Simulation summary

r²SCAN predicts that orthorhombic Eu3Ti2O5(001) surface (space group Immm, orthorhombic) has a CO2 adsorption energy ΔE_ads in the molecular state from r2SCAN of -1.58 eV. DD-RSH-CAM with spin-orbit coupling predicts that monoclinic Cu2HfSe3 (space group C2/m, monoclinic) has a calculated lowest direct band-to-band transition energy minus band gap in DD-RSH-CAM of 0.27 eV. HSE gives hexagonal perovskite Ba5Ta4O15 a calculated band-gap energy of 4.51 eV. In experiments on it, the band gap is 3.9 eV (layered perovskite type, powder). r²SCAN gives 1T-VSe2(0001) surface (space group P-3m1, trigonal) a work function of 5.40 eV. In experiments on VSe2 (P-3m1), the work function is 5 eV (film, 1 layer, 300 K, synchrotron photoemission). r²SCAN predicts that rhombohedral Ti2VMo2(0001) surface (space group R-3m, rhombohedral) has a work function of 3.59 eV. r2SCAN for the defects, against the other code's G0W0 band edges predicts that monoclinic Cd2TeO5 (space group C2/c, monoclinic) has a p-type doping limit above the G0W0 VBM of 1.89 eV and an n-type doping limit below the G0W0 CBM of -0.72 eV. r2SCAN+rVV10 gives orthorhombic Dy2AsS (space group Pmmn, orthorhombic) a ΔEf of -2.12 eV/atom. r²SCAN predicts that Hf4NbN5 (space group P-6m2) has a magnetic moment per atom of 0.00 Bohr magnetons per atom. r²SCAN gives monoclinic Cu2Al2Te3Se (space group C2, monoclinic) (element: Al) an average screening-induced shift of the aluminum 2p3/2 level of 0.53 eV. r²SCAN gives the (103) surface of Zn8AlSi7Sb16 (space group I-4) a surface energy per unit area of 0.67 J m⁻². r²SCAN predicts that orthorhombic LiCaBi (space group Pnma, orthorhombic) has a formation energy of the most stable exchange antisite pair of 1.13 eV. r²SCAN gives tetragonal Sc2TiPt3 (space group P4/mmm, tetragonal) a shear elastic modulus of 40 GPa and an elastic modulus (E) of 109 GPa. r2SCAN+rVV10 predicts that orthorhombic Cs3Sb2Cl9 (space group Pnma, orthorhombic) (remark: without LO-TO splitting) has a highest-frequency Γ mode without LO–TO splitting of 305 cm^-1. In the lab, it shows a highest zone-centre phonon of 315 cm⁻¹ (orthorhombic beta phase, single crystal, 300 K, Raman spectroscopy). a fit to the RPA's screening (on r2SCAN's bands) predicts that monoclinic XeTe2O2F10 (space group P21/c, monoclinic) has an inverse screening radius of 1.32 Å⁻¹. r²SCAN predicts that orthorhombic La2CuGe6(102) surface (space group Amm2, orthorhombic) has a surface energy per unit area of 0.88 J m⁻². HSE gives triclinic Sc3Ga5O12 (space group P-1, triclinic) a calculated lowest direct bandgap of 5.09 eV and a bandgap calculated with spin–orbit coupling (SOC) of 5.09 eV. r²SCAN gives hexagonal SrLaIn(11-23) surface (space group P63/mmc, hexagonal) a surface energy per unit area of 0.78 J m⁻². HSE06+D3 gives Bi2Se3 (space group Pnma) a magnetic moment per atom of 0.00 Bohr magnetons per atom. the study of adsorption in HSE06 (starting from r2SCAN's structures) predicts that tetragonal Ti2NbMo2(001) surface (space group I4/mmm, tetragonal) has a DFT-HSE06 adsorption energy of atomic oxygen of -2.373 eV. r2SCAN+rVV10 predicts that NbBr4Cl (space group P-1) has a calculated density of 4.15 g/cm^3, a decomposition energy (negative if stable) of 3 meV atom⁻¹ and a cohesive energy Ec of 3.45 eV/atom. r²SCAN predicts that monoclinic DyTaO4(010) surface (space group C2/c, monoclinic) (remark: 4f levels left out) has an IP of 7.89 eV. HSE predicts that tetragonal ordered In0.75Ga0.25P (space group I-42m, tetragonal) has a calculated lowest direct bandgap of 1.67 eV and a bandgap calculated with spin–orbit coupling (SOC) of 1.64 eV. As measured, In0.75Ga0.25P (P63mc) has a band gap of 1.6 eV (nanostructure, 10 K, photoluminescence assigned to band-to-band emission). r²SCAN predicts that BaCaZr2O6 (space group I4mm) has a ΔEf of -3.52 eV/atom. r2SCAN+rVV10 gives Pu2Al3Ge3 (space group Pmmm) a calculated band-gap energy of 0.00 eV. an optimally tuned hybrid (PBE-based, with a spin-orbit correction) gives orthorhombic Mg2GaPN4 (space group Pmn21, orthorhombic) a min. direct gap minus Eg (optimally tuned hybrid DFT) of 0.00 eV. HSE gives cubic ScAlF6 (space group Fm-3m, cubic) a calculated lowest direct bandgap of 9.22 eV. r²SCAN gives tetragonal Sc4Sn2C(001) surface (space group I4/mmm, tetragonal) an IP of 3.67 eV. r2SCAN+rVV10 gives tetragonal TiBi (space group P4/nmm, tetragonal) a ΔEf of -0.23 eV/atom. HSE gives rhombohedral Ba3W2O9 (space group R-3c, rhombohedral) a calculated lowest direct bandgap of 5.18 eV, a calculated density of 7.31 g/cm^3 and a decomposition energy (negative if stable) of 11 meV atom⁻¹. r²SCAN predicts that L12-ordered CoPt3 has a formation energy of the most stable exchange antisite pair of 0.56 eV. r²SCAN predicts that cubic Li2Ga3SbO8 (space group P4332, cubic) has a shear elastic modulus of 77 GPa and an elastic modulus (E) of 196 GPa. the study of doping limits (r2SCAN, against HSE06's band edges) predicts that monoclinic Ag2CdSiTe4 (space group Pc, monoclinic) has a CBM energy minus n-type Fermi-level pinning energy of 0.80 eV, a VBM-referenced Fermi energy at the hole-doping limit of 0.10 eV and a higher of the two doping limits, each measured into the gap from its band edge of 0.80 eV.